Simulation summary

With PET-OMat-S (machine-learned potential), we obtain for Co<sub>3</sub>Ni<sub>2</sub>Pd [No. 187] ((11-20) biaxial strain, ε = -1.5%) an energy relative to the unstrained cell of 5.253 meV/atom and a mean in-plane stress, positive in tension of -4.753 GPa.
Calculations on S<sub>2</sub>Zr [No. 186] ((0001) biaxial strain, ε = -3%) with r²SCAN+D3(BJ) yield a theoretical band gap of 1.08 eV. When unstrained S2Zr (P-3m1) is measured, the band gap is 1.78 eV (single crystal, optical absorption).
With hybrid DFT (HSE06), we obtain for NO<sub>2</sub>SrTa [No. 46] an energy of formation of -2.52 eV per atom.
Calculations on ordered Mg<sub>0.8</sub>Zn<sub>0.2</sub>S<sub>0.6</sub>Se<sub>0.4</sub> [No. 160] ((0001) biaxial strain, ε = -0.5%) with vdW-DF-cx yield a theoretical smallest direct gap of 2.298 eV.
Calculations on MgCd2S3 [P3m1] (+1.2% biaxial strain in the (0001) plane) with WC yield a theoretical band gap of 1.45 eV.
With rSCAN, we obtain for ordered Sc<sub>0.5</sub>Al<sub>0.5</sub>N [No. 59] (uniaxial strain ∥ [100]: +3%) a volume of 10.1 Å³ per atom.
Calculations on ordered NaBr<sub>0.5</sub>Cl<sub>0.5</sub> [No. 123] with hybrid DFT (HSE06) (remark: doubtful: it includes the strain energy of another functional's geometry) yield an energy of mixing from NaBr and NaCl in the Fm-3m structure of 11.27 meV/atom.
With PET-OMAD-S+D3(BJ) (machine-learned potential), we obtain for HgPSeS2 [C2/m] (remark: without LO-TO splitting) a top optical phonon of 561 cm⁻¹.